Crystal	Symmetry	Case	measured	Theory	Remark	top zone-centre optical mode [1/cm]
CoIr3Sb4Te4	R3	(0001) biaxial strain, ε = -2.4%	-	PET-OMat-S (machine-learned potential)	without LO-TO splitting	236
Ca-Mg-Bi compound CaMgBi	I4/mmm	-	-	r2SCAN meta-GGA	without LO-TO splitting	236
Ti-Pd-Zn compound TiPd2Zn	P4/mmm	-	-	PET-OMAD-S (machine-learned potential)	without LO-TO splitting	263
Co2N	Pnnm	+5.4% shear strain between [001] and [100]	-	HSE06 hybrid DFT	without LO-TO splitting	651
Sr2Ag2PAs	P-6m2	at p = 3 GPa	-	PET-MAD-S 1.6+D3(BJ) (machine-learned potential)	without LO-TO splitting	242
scandium indium zirconium oxide ScInZr2O4	Cmmm	-	-	DFT (PBEsol)	without LO-TO splitting	565
Sn6SiO8	F-43m	at p = 2.5 GPa	-	HSE06 hybrid DFT	without LO-TO splitting	868
Ca-Sc compound CaSc3	P-6m2	-	-	PET-OMAD-S (machine-learned potential)	without LO-TO splitting	202
HfSn4S6Se4	P3m1	+1.5% biaxial strain in (0001), no Poisson relaxation	-	r2SCAN+D3(BJ)	without LO-TO splitting	340
Sc-Ru-Cd compound Sc2RuCd2	I4/mmm	in the unit cell of Sc2RuZn2	-	HSE06 hybrid DFT	without LO-TO splitting	352
molybdenum vanadium silicide Mo2VSi6	C222	-	-	DFT (PBEsol)	without LO-TO splitting	445
zirconium hafnium niobium selenide Zr2HfNbSe8	C2/m	+2% biaxial strain in (100), no Poisson relaxation	-	r2SCAN+rVV10	without LO-TO splitting	254
Ti-Nb-Zn compound TiNbZn2	P4/mmm	-	-	HSE06 hybrid DFT	without LO-TO splitting	286
HgZn4SSe4	R3m	-	-	HSE06 hybrid DFT	without LO-TO splitting	315
InGaAl4P2As4	Cm	(100) biaxial strain, ε = +2%	-	DFT (PBEsol)	without LO-TO splitting	408
Hf5Ga2C3	R-3m	at 4 GPa	-	r2SCAN meta-GGA	without LO-TO splitting	639
strontium calcium sulfide SrCa3S4	P4/mmm	+0.75% uniaxial deformation along [110]	-	PET-OMat-S (machine-learned potential)	without LO-TO splitting	281
Ag-Cu compound AgCu5	P4/mmm	-	-	EAM (force field)	without LO-TO splitting	253
lithium niobium oxide Li3NbO4	Imm2	-	-	r2SCAN meta-GGA	without LO-TO splitting	887
Rh-Co-Ni compound Rh2Co3Ni	C2/m	-	-	SevenNet-l3i5 (machine-learned potential)	without LO-TO splitting	312
Ta-Nb compound Ta4Nb3	I4/mmm	-	-	r2SCAN meta-GGA	without LO-TO splitting	197
scandium yttrium aluminum nitride Sc3Y2Al2N7	R-3m	-	-	DFT (PBEsol)	without LO-TO splitting	674
half-Heusler TiRhBi	-	-	-	PET-OMAD-S (machine-learned potential)	without LO-TO splitting	206
CuAgPb2N2O2	Pm	-	-	r2SCAN meta-GGA	without LO-TO splitting	666
titanium vanadium silicide Ti2VSi2	P4/mbm	+1% uniaxial deformation along [110]	-	r2SCAN meta-GGA	without LO-TO splitting	490
cinnabar-type CdTe	P3121	+1% uniaxial strain along [1-100], other dimensions held	unstrained CdTe (F-43m): highest zone-centre phonon 141 cm⁻¹ (Raman scattering)	PET-MAD-S 1.6+D3(BJ) (machine-learned potential)	without LO-TO splitting	163
4H-ZnS	-	shear strain of +6.75% between the [1-100] and [11-20] directions	unstrained ZnS (F-43m): highest zone-centre phonon 277 cm⁻¹ (Raman scattering at room temperature)	r2SCAN meta-GGA	without LO-TO splitting	341
Ti-Pt compound TiPt2	Immm	-	-	HSE06 hybrid DFT	without LO-TO splitting	221
CuAuCdGeS3Te	P1	at p = 4 GPa	-	DFT (PBEsol)	without LO-TO splitting	381
Ag2MgSiO4	I-42m	-	-	SevenNet-0 (machine-learned potential)	without LO-TO splitting	810
Cd5S2SeTe2	R3m	-	-	Stillinger-Weber (force field)	without LO-TO splitting	354
MnP-type WP	-	(010) biaxial strain, ε = +1%	-	DFT (PBEsol)	without LO-TO splitting	415